Q: What does GGA-PBEsol give for scheelite-type NaIO₄?
A: The high-frequency relative permittivity is 3.31.

Task: estimate the GGA-PBEsol result for ceria (CeO₂) (Fm-3m, No. 225).
Answer: high-frequency relative permittivity 7.77
Experimentally, it has an electronic permittivity of 5.31 (single crystal, transmissivity and reflectivity).

Task: estimate the GGA-PBEsol result for Ba₂GdNbO₆ double perovskite (I4/m, No. 87).
Answer: high-frequency relative permittivity 5.07

Q: What does r2SCAN with spin-orbit coupling give for Bi₂O₂Se (I4/mmm, No. 139) (with r2SCAN cell and atomic positions) (remark: by independent particles and with the shift to HSE06's gap)?
A: The high-frequency relative permittivity is 11.6.
Measurements on Bi2O2Se (I4/mmm) find an electronic permittivity of 13.3 (single crystal, in the basal plane, infrared reflectivity fit).

Q: What does DFT-LDA give for wurtzite AlN (P63mc)?
A: The high-frequency relative permittivity is 4.47.
Experimentally, AlN (P63mc) has an electronic permittivity of 4.6.

Q: What does PBE0 give for NaBa₄Sb₃O₁₂ (Im-3m, No. 229)?
A: The high-frequency relative permittivity is 3.78.

Task: estimate the HSE result for cubic GeTe (Fm-3m).
Answer: high-frequency relative permittivity 65.3
Measurements on GeTe (R3m) find an electronic permittivity of 37 (crystalline, degenerate p-type).

Task: estimate the r²SCAN result for NdScO3 (Pnma) (on the r2SCAN+rVV10 structure).
Answer: high-frequency relative permittivity 4.53

Task: estimate the HSE result for Sr2CuO2Br2 (I4/mmm) (on the r2SCAN+U+rVV10 structure) (remark: on the structure from r²SCAN+U+rVV10).
Answer: high-frequency relative permittivity 3.97

Q: What does B3LYP give for paraelectric SbSI (remark: it relaxed far from the starting structure)?
A: The high-frequency relative permittivity is 5.46.
In the lab, SbSI (phase not stated) shows an electronic permittivity of 10 (along c, 295 K).

Task: estimate the r²SCAN result for cubic NaClO₃ (r2SCAN-D4 optimized structure).
Answer: high-frequency relative permittivity 2.34
Experimentally, it has an electronic permittivity of 2.26 (square of refractive index, labelled sodium D line).

Task: estimate the HSEsol result for CaCuP2O7 (P21/c).
Answer: high-frequency relative permittivity 2.85

Q: What does HSEsol give for B₄C (Cm, No. 8)?
A: The high-frequency relative permittivity is 6.54.

Q: What does BLYP give for orthorhombic GdScO₃?
A: The high-frequency relative permittivity is 4.90.

Q: What does RPBE give for Ba(N3)2 (P21/m)?
A: The high-frequency relative permittivity is 2.81.

Task: estimate the BLYP result for CaWO4 (I41/a).
Answer: high-frequency relative permittivity 3.63
In experiments on CaWO4 (I41/a), the electronic permittivity is 3.4 (in the basal plane).